AlLu2O6Sc (I4/m), P = 4 GPa / CHGNet 0.3.0 (machine-learned potential) / cell volume per atom 11 Å3/atom
Al2CdO6Sn (P-3m1), (0001)-plane biaxial strain: -0.75% / r²SCAN+D3(BJ) / cell volume per atom 12 Å3/atom
Br4CdPb (P2/m) / DFT-LDA / calculated electronic band gap 2.5 eV
CoWP (Pnma), +1.5% shear strain between [100] and [010] / SevenNet-l3i5 (machine-learned potential) / strain energy 0.327 meV per atom / shear stress 0.582 GPa
Mg5S6Zn (C2/m), +1% [100] uniaxial strain / GLLB-SC / calculated smallest direct gap 3.770 eV
Ce2InO2 (I4/mmm) / revPBE / DOS within ~0.2 eV of E_F 1.446 states/eV per atom
STeZn2 (P3m1), ε_biax = -2.25% in the (11-20) plane, all other strains zero / PET-OMat-S (machine-learned potential) / min. optical phonon freq. at Γ (imag. as negative) 41.66 1/cm
O6Sn2TiZr (P4mm) / r²SCAN (remark: doubtful) / average electron effective mass 0.52 m_0
SrCaSn2O6 (Fm-3m), at 7.5 GPa / revTPSS / cell volume per atom 13 Å3/atom
MgEu2BSi2 (Fddd) / PBE+U / lattice parameter a 8.210 Å / lattice constant b 14.00 Å / c 18.42 Å
BiMnSn (Fmmm), (010)-plane biaxial strain: -2.25% / GGA-PBE / lattice parameter a 5.492 Å / lattice constant b 9.978 Å / c 9.654 Å / volumetric mass density 9.607 g/cc / mean NN distance 2.876 Å / smallest first-neighbour distance of manganese 2.746 Å
Al3As2P (P3m1), (0001)-plane biaxial strain: -1.2% / GFN1-xTB (tight binding) / strain energy 2.817 meV per atom / mean in-plane stress σ_∥ (positive = tensile) -1.783 GPa
Bi4S3Te3, freestanding sheet, biaxial in-plane strain ε = +2.4% / PBE+D3(BJ) / conduction band minimum below the vacuum level 5.2 eV
AgLiS (Cmcm) / GGA-PBEsol / volumetric mass density 4.407 g/cc / mean NN distance 2.394 Å / lattice constant b 6.495 Å / c 7.377 Å
rutile MgF2 (P42/mnm) / r²SCAN / C33 215.0 GPa / C44 58.81 GPa / Poisson's ratio ν_H in the Hill approximation 0.278 / longitudinal wave velocity of the polycrystalline aggregate 7.594 km/s / transverse elastic wave velocity in the polycrystal 4.209 km/s / θ_D^el 632.9 K [measured: C33 199 GPa (tetragonal, single crystal, 298 K), C44 56.7 GPa (298 K, ultrasonic pulse superposition), Poisson's ratio 0.27, longitudinal speed of sound 7.4 km/s (rutile, polycrystal), transverse speed of sound 4.164 km/s (rutile, polycrystal, 298 K, ultrasonic pulse), Debye temperature 602 K (rutile type, derived from elastic constants)]
Ga2Al3As5 (R3m), on the lattice of In2Al3As5 / DFT-LDA / average electron effective mass 0.04 m_0
TiYAl2O6 (R32) / GGA-PBEsol / net magnetization 0.1 μ_B/atom
Mn4O3S3 (R32), (0001)-plane biaxial strain: +3% / PBE+D2 / largest single-site spin moment (m_max) 3.728 μB
BiTe (bismuth monotelluride) (Fm-3m) / DFT-LDA (remark: doubtful: it includes the strain energy of another functional's geometry) / total energy with respect to the P-3m1 structure 106.4 meV per atom
Li2NbS6Ta (R-3), -0.5% [0001] uniaxial strain / GGA-PBEsol / calculated electronic band gap 0.0 eV
C3Si2Sn3 (P3m1) / GGA-PBE / cell volume per atom 18 Å3/atom
Pd3Ru4 (R3), P = 10 GPa / GGA-PBEsol / DOS within ~0.2 eV of E_F 1.231 states/eV per atom
HfO8Zr3 (R-3m) / PW91 / calculated electronic band gap 3.4 eV
Si4TiZr (Amm2), +0.5% [010] uniaxial strain / GGA-PBE / distance from Ti to its farthest first-shell neighbor 2.803 Å / average Poisson strain -0.142 %
CCrNRu (P-6m2) / GGA-PBEsol / cell volume per atom 9 Å3/atom
AgAl (P4/mmm), with the lattice vectors of AgIn / r²SCAN / DOS within ~0.2 eV of E_F 0.372 states/eV per atom / Fermi-surface average of v_F 10.66 10⁵ m/s
CPbSiSn (P3m1) / r²SCAN / formation energy per atom 0.5 eV atom⁻¹
V (vanadium metal) (Im-3m) / MACE-MPA-0 (machine-learned potential) / longitudinal wave velocity of the polycrystalline aggregate 5.759 km/s / transverse elastic wave velocity in the polycrystal 1.780 km/s / θ_D^el 255.4 K [measured: longitudinal speed of sound 6 km/s (polycrystal, 293 K), transverse speed of sound 2.77 km/s, Debye temperature 380 K (compiled low-temperature limit)]
HgPbSTe (R3m) / PBEsol0 / calculated electronic band gap 0.7 eV
BaO6Ru2Sr (P4/mmm), ε_biax = -4.5% in the (001) plane, all other strains zero / DFT-LDA (remark: doubtful) / largest single-site spin moment (m_max) 0.000 μB
AlGa2Sb3 (Cm) / PBE0 (remark: doubtful: it includes the strain energy of another functional's geometry) / relative energy vs. Imm2 ordering -0.024 meV per atom
Ge3Si (P3m1), -1.5% uniaxial strain along [0001] / GGA-PBEsol (remark: without LO-TO splitting) / highest Γ-point phonon frequency 398 1/cm